DFT results

GGA-PBE gives Fe2Y2O3S3 in P-4m2 a net moment of 0.43 μB per atom.

GGA-PBE predicts that a two-dimensional crystal of ReMoS4 (+1% in-plane uniaxial strain perpendicular to the shortest lattice vector) has a density of states within about 0.2 eV of the Fermi level of 0.558 states/eV per atom, an energy relative to the unstrained cell of 0.788 meV/atom and a uniaxial stress, positive in tension of 0.855 N/m.

GGA-PBE predicts that Al2NiRu in P4/mmm has a volume of 12.9 Å³ per atom.

MACE-MPA-0 (machine-learned potential) predicts that HfSiC2 in P63mc (remark: without LO-TO splitting) has a top optical phonon of 623 cm⁻¹.

PET-OMAD-S+D3(BJ) (machine-learned potential) gives SbI3 in P-31m a volume of 36.3 Å³ per atom. Experimentally, SbI3 (R-3) has a volume of 42.20 Å³/atom (diffraction).

r²SCAN predicts that Zr5HfN6 in P-6m2 (biaxially strained by +1.2% in the (10-10) plane) has a lattice constant c of 16.64 Å, a density of 8.158 g/cm³, a mean distance to the nearest neighbour of 2.282 Å, a shortest distance from Hf to its first shell of neighbours of 2.262 Å, a longest distance from Hf to its first shell of neighbours of 2.289 Å and a strain normal to the (10-10) plane of -0.621 %.

GGA-PBEsol gives AlYO3 in Imma (biaxially strained by -1% in the (001) plane) a lattice constant a of 5.145 Å, a lattice constant b of 7.341 Å, a lattice constant c of 5.270 Å, a density of 5.469 g/cm³, a mean distance to the nearest neighbour of 1.950 Å and a shortest distance from Al to its first shell of neighbours of 1.877 Å. In the lab, unstrained AlYO3 (perovskite, Pnma) shows a density of 5.35 g/cm³ (from unit-cell volume).

GGA-PBEsol gives L12 Cu3Pd (biaxially strained by -1% in the (111) plane) a volume of 12.1 Å³ per atom. Experiment gives unstrained Cu3Pd (Pm-3m) a volume of 12.56 Å³/atom (diffraction).

GGA-PBE predicts that LaAgKCsCl6 in F-43m has a mean electron mass of 0.63 electron masses.

GGA-PBE predicts that NiAs2O6 in P-31m has a volume of 10.2 Å³ per atom.

GLLB-SC gives a sheet of GeBi2Te4 (-1.6% uniaxial strain in its plane, at right angles to a shortest lattice vector) a mean electron mass of 0.14 electron masses.

GGA-PBE gives a two-dimensional crystal of AuCl (in-plane ε_xx = ε_yy = +0.5%) (remark: doubtful) a mean distance to the nearest neighbour of 2.363 Å, a height between the outermost atoms of 3.580 Å, a shortest distance from Cl to its first shell of neighbours of 2.363 Å and a longest distance from Cl to its first shell of neighbours of 2.363 Å.